Simulation summary

1. α-As₂Te₃ (C2/m, No. 12): PET-MAD-S 1.6+D3(BJ) (machine-learned potential) (remark: without LO-TO splitting) highest-frequency Γ mode without LO–TO splitting 200 1/cm [experiment: highest zone-centre phonon = 200 cm⁻¹ (alpha, monoclinic, powder, 300 K, Raman spectroscopy)]
2. lead cadmium tin antimonide (PbCdSn₂Sb₄) (I4̄, No. 82), +0.8% biaxial strain in the (001) plane: PET-OMat-S (machine-learned potential) (remark: without LO-TO splitting) highest-frequency Γ mode without LO–TO splitting 156 1/cm
3. WIr (I41/amd): DFT (PBEsol) ΔHf -0.2 eV per atom
4. Zr6GaAl (P-6m2): LDA+SOC density of states within about 0.2 eV of the Fermi energy 0.876 states/eV per atom
5. Ti2NbGe3 (P-6m2): vdW-DF3-opt1 (remark: doubtful: it includes the strain energy of another functional's geometry) ΔHf -0.4 eV per atom
6. lutetium indium fluoride (Lu₂InF₇) (Cmmm, No. 65): DFT (PBEsol) hole effective mass (harmonic mean over directions) 3.730 m_0, max. Γ phonon freq. (computed cell) 516.2 1/cm
7. tantalum chromium nitride (TaCr₂N) (Cmmm, No. 65): MACE-MPA-0 (machine-learned potential) (remark: without LO-TO splitting) highest-frequency Γ mode without LO–TO splitting 481 1/cm
8. potassium aluminum sulfide (KAlS₂) (I4̄m2, No. 119): hybrid DFT (HSE06) computed minimum direct band gap 4.005 eV
9. titanium phosphide (Ti₆P) (P3̄1m, No. 162): hybrid DFT (HSE06) C33 200.2 GPa, C44 75.49 GPa, νH 0.244, polycrystalline longitudinal sound velocity 7.075 km/s, isotropic aggregate VS 4.118 km/s, Debye characteristic temperature from elastic data 524.3 K
10. HfTa2N (P4/nmm), at 2 GPa: PET-OMat-S (machine-learned potential) wavenumber of the lowest-lying optical phonon at the Brillouin zone centre (negative if imaginary) 74.14 1/cm
11. Ca3Cd2Cu2As4 (P-3m1), -2.25% biaxial strain in the (11-20) plane, other dimensions held: DFT (PBEsol) wavenumber of the lowest-lying optical phonon at the Brillouin zone centre (negative if imaginary) 51.74 1/cm
12. intermetallic CdAgBi (P6₃mc, No. 186): DFT (PBEsol) density 9.589 g/cc, nearest-neighbor distance averaged over all atoms 2.861 Å, cell parameter a 4.549 Å, unit-cell edge length c 8.297 Å, mean distance between the cadmium site and the 14 closest atoms 3.503 Å
13. ruthenium palladium silicide (RuPdSi₂) (Pmc2₁, No. 26): DFT (r2SCAN) ΔHf -0.6 eV per atom
14. intermetallic TiAg₂Zn (I4/mmm, No. 139): DFT (PBEsol) mean atomic volume 16 Å3/atom
15. HfNbGe2 (Imm2): MS-PBEl ΔHf -0.2 eV per atom
16. vanadium molybdenum silicide (VMoSi) (Ima2, No. 46): LDA (VWN) density of states within about 0.2 eV of the Fermi energy 0.955 states/eV per atom
17. intermetallic CoCuAl (P4/nmm, No. 129): DFT (PBEsol) C13 142.1 GPa, C33 212.9 GPa, C44 131.9 GPa, highest spin magnetic moment among all atomic sites 1.306 μB, νH 0.312
18. intermetallic Ti₂IrAl₃ (R3̄m, No. 166): DFT (PBEsol) ΔHf -0.6 eV per atom
19. Pd₂Cl₅F₃ (Cm, No. 8): MACE-MPA-0 (machine-learned potential) mean atomic volume 20 Å3/atom
20. Sc₂H₂IBr₃ (P3m1, No. 156): r2SCAN+D3(BJ) computed energy band gap 2.4 eV
21. SrLaAuS3 (Cmcm): MACE-MPA-0 (machine-learned potential) wavenumber of the lowest-lying optical phonon at the Brillouin zone centre (negative if imaginary) 30.63 1/cm
22. intermetallic CuRh₂Al₄ (Cmmm, No. 65): DFT (PBEsol) bulk modulus B 157 GPa
23. MgSiAsP (I212121): optB86b-vdW hole effective mass (harmonic mean over directions) 0.288 m_0
24. MgZnSn (F-43m): DFT (PBEsol) wavenumber of the lowest-lying optical phonon at the Brillouin zone centre (negative if imaginary) 156.3 1/cm, electron-phonon coupling constant λ 0.280, average distance an electron travels between collisions at room temperature 16.12 nm
25. LiHfIrSn (F-43m): r2SCAN+D3(BJ) ΔHf -0.9 eV per atom
26. Si₄CGe₃ (P4̄m2, No. 115): DFT (r2SCAN) (remark: without LO-TO splitting) highest-frequency Γ mode without LO–TO splitting 569 1/cm
27. VRh2Pt (Ama2): PET-OMat-S (machine-learned potential) (remark: without LO-TO splitting) highest-frequency Γ mode without LO–TO splitting 241 1/cm
28. Al₃In₂P₄Sb (R3m, No. 160): DFT (r2SCAN) ΔHf -0.4 eV per atom
29. intermetallic MgZrIrIn (F4̄3m, No. 216), +3% uniaxial strain along [110], other dimensions held: DFT (r2SCAN) ΔE vs. the undeformed cell 11.32 meV atom⁻¹, uniaxial stress σ (positive in tension) 6.455 GPa
30. TiV2Ga3 (Cmmm), +2.4% uniaxial strain along [010]: DFT (r2SCAN) cell parameter a 3.741 Å, lattice parameter b 11.57 Å, unit-cell edge length c 3.977 Å, density 6.923 g/cc, nearest-neighbor distance averaged over all atoms 2.655 Å, smallest first-neighbour distance of gallium 2.664 Å
31. KLiMgTe2 (P3m1): DFT (r2SCAN) mean atomic volume 32 Å3/atom
32. Co4Ga3Ge (P4/mmm), -0.5% uniaxial strain along [110]: hybrid DFT (HSE06) computed energy band gap 0.0 eV